Computed values

* NbSi₆C₃Ge₄ (R3m): DFT (r2SCAN) calculated density 4.201 g/cm3, average nearest-neighbor distance ⟨dNN⟩ 2.099 angstrom, lattice parameter a 3.554 angstrom, c-axis length 63.74 angstrom, ⟨dNN⟩ (Nb site, 3-fold coordination) 2.146 angstrom
* Rh₃Pd₅ (I4̄m2): DFT (r2SCAN) calculated density 12.03 g/cm3, average nearest-neighbor distance ⟨dNN⟩ 2.720 angstrom, lattice parameter a 3.868 angstrom, c-axis length 15.51 angstrom, ⟨dNN⟩ (Pd site, 12-fold coordination) 2.741 angstrom
* C2H6IP (Pbca): HSE06+D3 calculated density 2.215 g/cm3, average nearest-neighbor distance ⟨dNN⟩ 1.303 angstrom, lattice parameter a 6.469 angstrom, b lattice parameter 11.43 angstrom, c-axis length 15.25 angstrom, ⟨dNN⟩ (P site, 2-fold coordination) 1.827 angstrom
* WSeBr₂I₂ (P1): rev-vdW-DF2 calculated density 5.679 g/cm3, average nearest-neighbor distance ⟨dNN⟩ 2.465 angstrom, lattice parameter a 6.578 angstrom, b lattice parameter 7.085 angstrom, c-axis length 10.18 angstrom, ⟨dNN⟩ (Se site, 2-fold coordination) 2.845 angstrom
* Li₃SeH (Pm3̄m): DFT (r2SCAN) (remark: doubtful) calculated density 2.778 g/cm3, average nearest-neighbor distance ⟨dNN⟩ 2.122 angstrom, lattice parameter a 3.920 angstrom, ⟨dNN⟩ (Li site, 2-fold coordination) 1.960 angstrom [measured: a = 3.974 Å (cubic antiperovskite, 300 K, powder XRD)]
* SrTlB2O6 (R-3): DFT-PBEsol calculated density 5.258 g/cm3, average nearest-neighbor distance ⟨dNN⟩ 1.572 angstrom, lattice parameter a 5.059 angstrom, c-axis length 17.51 angstrom, ⟨dNN⟩ (Tl site, 6-fold coordination) 2.244 angstrom
* Zn₄HfGeO₈ (C2/m): hybrid DFT (HSE06) calculated density 6.801 g/cm3, average nearest-neighbor distance ⟨dNN⟩ 1.954 angstrom, lattice parameter a 10.48 angstrom, b lattice parameter 5.961 angstrom, c-axis length 6.081 angstrom, conventional unit cell angle β 124.6 degrees
* Ag₅Al₂ (I4/mmm), pressure: 2.5 GPa: DFT (r2SCAN) calculated density 8.711 g/cm3, average nearest-neighbor distance ⟨dNN⟩ 2.716 angstrom, minimum distance from Al to its nearest neighbors 2.692 angstrom, d_max from Al to its first coordination shell 2.704 angstrom, ΔV/V0 -2.225 %
* Mg3Be3Se5Te (P3m1): DFT-PBEsol calculated density 3.864 g/cm3, average nearest-neighbor distance ⟨dNN⟩ 2.341 angstrom, lattice parameter a 3.949 angstrom, c-axis length 19.81 angstrom, ⟨dNN⟩ (Be site, 4-fold coordination) 2.346 angstrom
* ordered HfPdSi₀.₅Ge₁.₅ (Amm2): DFT (r2SCAN) calculated density 9.877 g/cm3, average nearest-neighbor distance ⟨dNN⟩ 2.502 angstrom, lattice parameter a 4.008 angstrom, b lattice parameter 3.671 angstrom, c-axis length 18.64 angstrom, ⟨dNN⟩ (Pd site, 5-fold coordination) 2.503 angstrom
* LaSiO (R3̄m): DFT (r2SCAN) calculated density 5.022 g/cm3, average nearest-neighbor distance ⟨dNN⟩ 2.407 angstrom, lattice parameter a 3.965 angstrom, c-axis length 26.67 angstrom, ⟨dNN⟩ (La site, 4-fold coordination) 2.403 angstrom
* Li₂GeO₃ (lithium metagermanate) (Cc): DFT (r2SCAN) calculated density 3.547 g/cm3, average nearest-neighbor distance ⟨dNN⟩ 1.801 angstrom, lattice parameter a 5.366 angstrom, b lattice parameter 9.422 angstrom, c-axis length 5.222 angstrom, conventional unit cell angle β 107.4 degrees [measured: Li2GeO3 (orthorhombic, Cmc21): density 3.53 g/cm³]
* ordered Zr₀.₇₅Ti₀.₂₅Sb₀.₅As₀.₅ (P6̄m2), P3m1 atomic arrangement with 15% mixed pairs: DFT (r2SCAN) calculated density 6.870 g/cm3, average nearest-neighbor distance ⟨dNN⟩ 2.716 angstrom, lattice parameter a 3.891 angstrom, c-axis length 26.35 angstrom
* Ti₄O₄TeS₃ (I4mm): r2SCAN+D3(BJ) calculated density 4.506 g/cm3, average nearest-neighbor distance ⟨dNN⟩ 2.247 angstrom, lattice parameter a 4.666 angstrom, c-axis length 16.22 angstrom, ⟨dNN⟩ (Ti site, 4-fold coordination) 2.018 angstrom
* Sc3Au2Zn2Ge2 (Cm): DFT (r2SCAN) calculated density 8.262 g/cm3, average nearest-neighbor distance ⟨dNN⟩ 2.622 angstrom, lattice parameter a 10.13 angstrom, b lattice parameter 4.345 angstrom, c-axis length 8.120 angstrom, conventional unit cell angle β 115.2 degrees
* antiperovskite La₃InN (Pm3̄m), biaxially strained by +1.5% in the (001) plane: DFT (r2SCAN) calculated density 6.537 g/cm3, average nearest-neighbor distance ⟨dNN⟩ 2.791 angstrom, minimum distance from La to its nearest neighbors 2.548 angstrom, d_max from La to its first coordination shell 2.608 angstrom, strain perpendicular to the (001) plane -0.822 % [measured: unstrained La3InN (cubic, Pm-3m): density 6.821 g/cm³ (calculated from X-ray lattice parameter)]
* Sc₅SbBi₄ (I4/m): DFT (r2SCAN) calculated density 7.313 g/cm3, average nearest-neighbor distance ⟨dNN⟩ 2.974 angstrom, lattice parameter a 9.470 angstrom, c-axis length 5.988 angstrom, ⟨dNN⟩ (Sc site, 6-fold coordination) 2.995 angstrom
* SrLa₃Mg₄ (I4₁/amd): DFT (r2SCAN) calculated density 3.816 g/cm3, average nearest-neighbor distance ⟨dNN⟩ 3.453 angstrom, lattice parameter a 8.014 angstrom, c-axis length 16.30 angstrom
* BaCdO₂ (P3₁21): hybrid DFT (HSE06) calculated density 5.926 g/cm3, average nearest-neighbor distance ⟨dNN⟩ 2.264 angstrom, lattice parameter a 6.157 angstrom, c-axis length 7.213 angstrom, ⟨dNN⟩ (Cd site, 4-fold coordination) 2.197 angstrom
* C₁₀H₂Cl₂O₂S₂ (C2/c): r2SCAN+D3(BJ) calculated density 1.917 g/cm3, average nearest-neighbor distance ⟨dNN⟩ 1.351 angstrom, lattice parameter a 21.30 angstrom, b lattice parameter 5.569 angstrom, c-axis length 17.47 angstrom, conventional unit cell angle β 104.8 degrees
* ScTaMo₄ (C2/m): DFT (r2SCAN) calculated density 10.06 g/cm3, average nearest-neighbor distance ⟨dNN⟩ 2.725 angstrom, lattice parameter a 10.37 angstrom, b lattice parameter 3.183 angstrom, c-axis length 6.407 angstrom, conventional unit cell angle β 107.9 degrees
* VCo5Cu2 (I4/mmm): DFT-PBEsol (remark: doubtful) calculated density 9.150 g/cm3, average nearest-neighbor distance ⟨dNN⟩ 2.456 angstrom, lattice parameter a 3.491 angstrom, c-axis length 14.08 angstrom, ⟨dNN⟩ (Co site, 12-fold coordination) 2.472 angstrom
* Ti₄Ni₅Ga (P4/mmm): DFT (r2SCAN) calculated density 7.028 g/cm3, average nearest-neighbor distance ⟨dNN⟩ 2.561 angstrom, lattice parameter a 2.991 angstrom, average distance from the Ni site to the atoms in its nearest-neighbour shell 2.667 angstrom
* La2AgPtGa4Al8 (I4/mmm): DFT (r2SCAN) calculated density 5.814 g/cm3, average nearest-neighbor distance ⟨dNN⟩ 2.616 angstrom, lattice parameter a 6.117 angstrom, c-axis length 16.42 angstrom, ⟨dNN⟩ (Ag site, 8-fold coordination) 2.625 angstrom